Simulation summary

At the optB86b-vdW level, the (11-20) surface of InBP2 (space group R3m) (5.4 Å film) shows a conduction band minimum below the vacuum level of 4.22 eV. According to HSEsol, a slab cut parallel to the (11-20) plane of LiGaTe2 (ca. 11 Å thick, in the ordered crystal's own setting, outermost Te sites occupied by S) has an E_vac − E_VBM of 5.74 eV. According to DFT (PBE), trigonal InGaNSb(11-20) surface (space group P3m1, #156) (5.8 Å thick) has an E_vac − E_VBM of 4.54 eV. At the WC level, rhombohedral SnSi3(11-20) surface (space group R3m, #160) (8.1 Å film with H-terminated surfaces) shows an E_vac − E_VBM of 4.60 eV. According to HSE06 hybrid DFT, the neutral point defect O_i in rhombohedral NiO (space group R-3m, #166) (28 atoms/cell) has a calculated largest spacing between adjacent energy levels near the Fermi level of 4.450 eV, a calculated energy gap between occupied and unoccupied states of 4.450 eV, a total magnetization of the cell of 0.000 Bohr magnetons and a highest spin moment of any atom of 1.633 Bohr magnetons. As measured, undoped NiO (R-3m) has a band gap of 3.86 eV (powder, diffuse reflectance). At the DFT (PBEsol) level, trigonal WMoN2(11-20) surface (space group P3m1, #156) (7.3 Å thick) shows a mean nearest-neighbor separation of 1.977 angstrom, a film thickness (nucleus to nucleus) of 6.166 angstrom and a separation of the closest pair of atoms of 1.927 angstrom. At the r2SCAN meta-GGA level, trigonal AlIn2Ga3Sb6 (space group P31m, #157) shows an atomic volume of 31.0 Å3/atom. According to PBE+D3(BJ), an ultrathin sheet of rhombohedral ZrSSe (space group R3m, #160) (2 layers thick) has a mean nearest-neighbor separation of 2.614 angstrom, a geometric thickness (center to center of the outermost atoms) of 9.442 angstrom and a mean interlayer distance of 6.181 angstrom. At the PBE0@PBE level, rhombohedral BiSb(11-20) surface (space group R3m, #160) (4.5 Å thick) (remark: doubtful: the step to a band edge, which was taken from another method's bands, may not hold here) shows a conduction band minimum below the vacuum level of 3.94 eV. According to HSE06@PBE, rhombohedral Li2NbBiO6(11-20) surface (space group R-3, #148) (10.5 Å thick) has a conduction band minimum below the vacuum level of 6.20 eV. At the r2SCAN meta-GGA level, the neutral point defect V_Al (site 1 of 2) in trigonal InAl2BP4 (space group P3m1, #156) (32 atoms/cell) shows an average outward displacement of the defect's nearest neighbors of -0.138 angstrom and a maximum host-atom displacement Δr_max of 0.281 angstrom. At the DFT (PBE) level, tetragonal TiIrO4 (space group I-4m2, #119) shows a unit-cell edge length a of 3.864 angstrom and a c of 9.876 angstrom. At the HSE06 hybrid DFT level, orthorhombic PbGeSSe(100) surface (space group Pmn21, #31) (8.1 Å thick) shows a calculated bandgap of 1.43 eV. According to DFT-LDA, rocksalt NaCl (space group Fm-3m, #225) has a formation enthalpy of -2.11 eV/atom. Measurements on NaCl (Fm-3m) find a formation enthalpy of -411.15 kJ/mol (halite, 298 K). At the HSE06 hybrid DFT level, an ultrathin sheet of monoclinic BiSb3Se2Te4 (space group Cm, #8) (layer count 1) shows a calculated direct gap Eg,dir of 1.357 eV. According to PBE+D3, the neutral point defect V_Cl (next to 6 K) in cubic CsK3Cl4 (space group Pm-3m, #221) (32-atom cell, μi = μi(pure element)) (remark: doubtful: it includes the strain energy of another functional's geometry) has a formation enthalpy of 4.72 eV. At the DFT (PBEsol) level, tetragonal ScAg2(001) surface (space group I4/mmm, #139) (13.5 Å thick) (remark: doubtful: it includes the strain energy of another functional's geometry) shows a surface energy σ of 1.62 J/m^2. At the WC level, cubic Hf3NbN4 (space group Pm-3m, #221) shows an electronic DOS in a window of about ±0.4 eV centered on the Fermi energy of 0.385 states/eV per atom. At the DFT (PBEsol) level, the point defect Pt_Fe in orthorhombic MnFe2Al (space group Immm, #71) (in-plane biaxial strain of +0.75%, (100) orientation (pseudocubic {110}), 1-in-16 substitution) shows a total magnetization of the cell of 0.053 Bohr magnetons and a highest spin moment of any atom of 2.276 Bohr magnetons. At the r2SCAN meta-GGA level, cubic KI (space group Fm-3m, #225) shows a calculated bandgap of 4.61 eV. In the lab, it shows a band gap of 6.32 eV (from Wannier series limit, n=1 and 2 lines, optical exciton series). At the DFT (PBE) level, tetragonal HfZrSiGeO8 (space group I-4, #82) shows an atomic volume of 10.3 Å3/atom. At the HSE06@PBE level, As2Se3 (space group C2/m) shows a calculated largest spacing between adjacent energy levels near the Fermi level of 1.140 eV and a calculated energy gap between occupied and unoccupied states of 1.140 eV. In the lab, As2Se3 (amorphous) shows an optical gap of 1.76 eV (Tauc plot). At the DFT-LDA level, rhombohedral In3Al2P4As (space group R3m, #160) shows a calculated direct gap Eg,dir of 0.810 eV. According to DFT (PBE), BN (space group I-4m2) (under -2% of biaxial strain in the (001) plane) has a unit-cell edge length a of 2.511 angstrom and a c of 3.655 angstrom. At the DFT (PBEsol) level, the point defect Nb_Zr (4-fold site) in rhombohedral Zr3Ge3N8 (space group R-3m, #166) (8.33% Nb substitution) shows a calculated largest spacing between adjacent energy levels near the Fermi level of 1.108 eV and a calculated energy gap between occupied and unoccupied states of 0.000 eV. At the HSE06 hybrid DFT level, rhombohedral Hg2Mg3S4Se(11-20) surface (space group R3m, #160) (8.2 Å thick) shows a calculated direct gap Eg,dir of 2.449 eV. According to optB86b-vdW, RhNiAs (space group P4/nmm) has an electronic DOS in a window of about ±0.2 eV centered on the Fermi energy of 0.158 states/eV per atom. At the SevenNet-l3i5 (machine-learned potential) level, orthorhombic SnGeSi6O16 (space group Immm, #71) shows a formation enthalpy of -2.29 eV/atom. According to PET-MAD-S 1.6 (machine-learned potential), monoclinic SnSiGe (space group Cm, #8) has a formation enthalpy of 0.08 eV/atom. According to DFT-LDA, monoclinic HfTiSi4(001) surface (space group C2/m, #12) (19.2 Å thick) (remark: doubtful: it includes the strain energy of another functional's geometry) has a surface energy σ of 1.85 J/m^2. At the PBE0@PBE level, the neutral point defect V_O (site 8 of 8) in monoclinic Zn3Al2SnO8 (space group Cm, #8) (28 atoms/cell) shows a calculated largest spacing between adjacent energy levels near the Fermi level of 3.140 eV and a calculated energy gap between occupied and unoccupied states of 3.140 eV. At the DFT (PBEsol) level, the point defect Cd_Na (3-fold site) in anticotunnite Na2S (sublattice concentration 1/16) shows an energy of substitution of 2.02 eV.